Task: estimate the r²SCAN result for RuPbO3 in Pm-3m, #221.
Answer: formation energy -1.10 eV/atom

Q: What does PBE give for Al2NP in P3m1, #156?
A: The volume is 15.3 Å³/atom.

Q: What does MACE-MPA-0 (machine-learned potential) give for ordered In0.5AlGa0.5Se3 in R3, #146?
A: The lowest optical phonon at the zone centre (negative if imaginary) is 56.21 cm⁻¹.

Task: estimate the RPBE result for MoWC in Pnc2, #30 (uniaxial strain ε = +3% along [100]).
Answer: density of states within about 0.4 eV of the Fermi level 0.531 states/eV per atom

Q: What does vdW-DF-cx give for Heusler Co2FeGe in Fm-3m, #225?
A: The magnetic moment is 1.33 μB/atom.
In the lab, it shows a saturation moment per atom of 1.39 μB (at 4.2 or 5 K).

Q: What does PBE+D3 give for Al6GaN7 in R3m, #160?
A: The hole mass (harmonic mean over directions) is 0.764 m_e.

Q: What does HSE06 give for Ag2LiCl2Br in P3m1 (+3% biaxial strain in the (0001) plane)?
A: The theoretical band gap is 3.24 eV.

Task: estimate the HSE06@PBE result for ordered W0.75Mo0.25SeTe in Pm, #6 (uniaxial strain ε = -2.4% along [100]).
Answer: theoretical band gap 1.28 eV

Task: estimate the PBE result for Mo4Ru in I4/mmm, #139 (under 4.5 GPa).
Answer: volume 15.4 Å³/atom

Q: What does r²SCAN give for ZrNiTl2Te4 in I-42m, #121 (remark: doubtful)?
A: The volume is 32.3 Å³/atom.

Task: estimate the PBEsol result for VWN2 in P-3m1, #164.
Answer: formation energy -0.88 eV/atom

Q: What does r²SCAN give for Zn2BiVO6 in P-1?
A: The largest spin moment on one atom is 0.000 μB.

Task: estimate the SevenNet-0 (machine-learned potential) result for rock-salt NaBr in Fm-3m (+2% uniaxial strain along [001]).
Answer: volume 27.7 Å³/atom
Measurements on unstrained NaBr (Fm-3m) find a volume of 26.64 Å³/atom (diffraction).

Task: estimate the PBE result for ordered Sr0.5Ba0.5HfO3 in P4/mmm, #123 ((110) plane strained biaxially by +0.8%).
Answer: theoretical band gap 3.54 eV

Task: estimate the WC result for L10 PdZn.
Answer: volume 13.7 Å³/atom
Experiment gives it a volume of 14.06 Å³/atom (diffraction).

Task: estimate the r²SCAN result for GaNi3Mg2 in R-3m, #166.
Answer: density of states within about 0.2 eV of the Fermi level 0.432 states/eV per atom

Task: estimate the PBEsol result for TbN in Fm-3m (+0.8% uniaxial strain along [111]) (remark: doubtful).
Answer: density of states within about 0.2 eV of the Fermi level 2.000 states/eV per atom and spin polarisation near the Fermi level -96.34 %

Task: estimate the PBE result for WMoN2 in P63/mmc (+1.5% biaxial strain in the (0001) plane) (remark: without LO-TO splitting).
Answer: highest zone-center phonon 541 cm-1

Task: estimate the PBEsol result for SmLaRh2Pt2 in Imm2.
Answer: lattice constant a 5.367 Å, lattice constant b 5.406 Å, lattice constant c 7.616 Å, density 13.30 g/cm³ and mean distance to the nearest neighbour 2.838 Å

Q: What does PW91 give for Al2PAs in R3m?
A: The theoretical band gap is 1.43 eV.

Q: What does PBE give for Hg2MgSeTe2 in P3m1, #156 (shear strain of +1.5% between the [0001] and [11-20] directions)?
A: The theoretical band gap is 0.00 eV.

Q: What does PET-OMat-S (machine-learned potential) give for BAlP2 in P3m1, #156?
A: The formation energy is -0.22 eV/atom.

Task: estimate the vdW-DF2 result for SnMn3C in Pm-3m, #221.
Answer: density of states within about 0.2 eV of the Fermi level 0.747 states/eV per atom, spin polarisation near the Fermi level -38.52 % and largest spin moment on one atom 1.050 μB
Experimentally, it has an ordered moment of 2.5 μB (cubic antiperovskite, for Mn, 6 K, neutron powder diffraction).

Q: What does PBEsol give for FeLaO3 in R-3c, #167 (treated as non-magnetic)?
A: The volume is 10.8 Å³/atom.
Experiment gives FeLaO3 (Pnma) a volume of 12.11 Å³/atom (diffraction).

Q: What does PBEsol give for GaAuS3 in Cc, #9?
A: The formation energy is -0.23 eV/atom.

Q: What does HSE06@PBE give for a sheet of TlGaTe2 (+1.5% uniaxial strain in its plane, at right angles to a shortest lattice vector) (remark: doubtful)?
A: The electron affinity is 3.84 eV.

Task: estimate the PET-MAD-S 1.6+D3(BJ) (machine-learned potential) result for zinc blende BeSe in F-43m, #216 (uniaxial strain ε = -1.2% along [111]).
Answer: energy relative to the unstrained cell 1.258 meV/atom and uniaxial stress, positive in tension -2.025 GPa

Q: What does HSE06 give for AlB5N6 in P-62m, #189?
A: The theoretical band gap is 4.72 eV.

Q: What does rigid-ion Morse (force field) give for ordered Mg0.5Zn0.5O in P-4m2, #115 ((001) plane strained biaxially by -3%)?
A: The volume is 11.7 Å³/atom.

Q: What does PBEsol give for hexagonal La2O3 in P-3m1 (-3% biaxial strain in the (0001) plane)?
A: The energy relative to the unstrained cell is 23.36 meV/atom and the mean in-plane stress, positive in tension is -7.951 GPa.

Task: estimate the PBE result for LiVO2 in R3m (remark: doubtful).
Answer: density of states within about 0.2 eV of the Fermi level 0.545 states/eV per atom and mean Fermi velocity 2.679 10⁵ m/s

Q: What does r²SCAN+D3(BJ) give for GaAs (remark: without LO-TO splitting)?
A: The highest zone-center phonon is 275 cm-1.
Experiment gives it a highest zone-centre phonon of 267.5 cm⁻¹ (zone-centre TO phonon).